First-principles data

Compound, Symmetry, System, Method, Remark, Result, observed
dolomite calcium magnesium carbonate, -, -, r2SCAN meta-GGA, -, bulk modulus 99 GPa, "bulk modulus 94.1 GPa (dolomite, single crystal, high-pressure single-crystal X-ray diffraction)"
Sc₂NiSe₅, #8, -, r2SCAN+rVV10, the magnetic order is undecided, magnetic moment 0.04 μB/atom, -
Cu2O3, R-3c, -, r2SCAN+U+rVV10, -, formation energy -0.50 eV/atom, -
TmWO3(PO4), P21, -, r2SCAN+rVV10, -, formation energy -2.82 eV/atom, -
Cu₂YO₄, #15, -, r2SCAN meta-GGA, -, calculated band gap 0.40 eV, -
Sr2ZnSiS5, P21, -, r2SCAN meta-GGA, -, calculated least direct gap 2.98 eV, -
Co₂LaAs₂, #139, -, r2SCAN meta-GGA, -, largest atomic moment 1.03 μB; magnetisation 0.27 T; size of the spin polarisation at Fermi level 4 %; lead of parallel spins over the best other order 5 meV per magnetic atom, "saturation moment per atom 0.2 μB (single crystal, 2 K, magnetization against field)"
CrOF, #31, -, r2SCAN+U, -, bulk modulus 174 GPa, -
InPt₃As₅, #45, -, r2SCAN+rVV10, -, volume 18.5 Å³/atom, -
germanium (Ge), #4, (120) face, r2SCAN meta-GGA, -, surface energy 0.90 J/m2, Ge (Fd-3m): surface energy 1.06 J/m² ({111} implied)
AlRu₄MnB₂, #187, -, r2SCAN meta-GGA, -, bulk modulus 228 GPa, -
WScAs₃, #1, -, r2SCAN+rVV10, -, volume 18.6 Å³/atom, -
AlIr₄Fe₂Mg, #99, -, r2SCAN meta-GGA, -, calculated band gap 0.00 eV, -
vanadyl arsenate (VO(AsO₄)), #9, -, r2SCAN meta-GGA, -, magnetic moment 0.00 μB/atom, -
Fe₃CrAs₃, #11, -, r2SCAN+rVV10, -, volume 14.9 Å³/atom, -
Al₃C, #14, -, r2SCAN meta-GGA, -, magnetic moment 0.00 μB/atom, -
NbS, Pnma, -, r2SCAN meta-GGA, -, volume 16.0 Å³/atom, NbS (P-6m2): volume 15.55 Å³/atom (diffraction)
magnesium germanium phosphide (MgGeP₂), #33, -, HSE06 hybrid DFT, -, calculated band gap 2.13 eV, "MgGeP2 (sphalerite, F-43m): band gap 2.0 eV"
GaCuGe₂P₄, #112, non-spin-polarized, r2SCAN+rVV10, -, density 4.35 g/cm³; cohesive energy 3.92 eV/atom, -
Ga₂Ru₃MnMoTi, #67, -, r2SCAN meta-GGA, -, magnetic moment 0.00 μB/atom, -
Mn₂BaTe₂S, #59, -, r2SCAN+rVV10, -, formation energy -1.24 eV/atom, -
Rh₅CoMg₂B₂, #127, -, r2SCAN meta-GGA, -, volume 12.6 Å³/atom, -
BiAg₂GeO₅, #9, -, r2SCAN+rVV10, -, density 7.36 g/cm³; energy above competing phases 79 meV/atom; cohesive energy 4.04 eV/atom, -
La2BN3, P21, -, r2SCAN meta-GGA, -, magnetic moment 0.00 μB/atom, -
VNbS₃, #2, -, r2SCAN+rVV10, -, largest atomic moment 1.95 μB; magnetisation 0.00 T; size of the spin polarisation at Fermi level 0.00 %; lead of parallel spins over the best other order -34 meV per magnetic atom, -
In₂SrGeO₆, #45, -, r2SCAN meta-GGA, -, volume 13.5 Å³/atom, -
Cu2Mg2O3, P222, -, r2SCAN meta-GGA, -, formation energy -1.86 eV/atom, -
Mg₅La₃Ca, #187, -, r2SCAN meta-GGA, -, density 3.54 g/cm³; energy above competing phases 38 meV/atom; cohesive energy 2.59 eV/atom; states at Fermi level 0.88 per eV per atom, -
VCo2Ni6Si2, Immm, -, DFT (PBEsol), -, shear modulus 94 GPa; Young's modulus 248 GPa, -
GeTeSe, #14, -, r2SCAN+rVV10, -, magnetic moment 0.00 μB/atom, -
SnCrF₇, #2, -, r2SCAN+U+rVV10, -, formation energy -2.81 eV/atom, -
ZrBaP₂, #62, -, r2SCAN meta-GGA, -, density 4.52 g/cm³; cohesive energy 4.99 eV/atom, -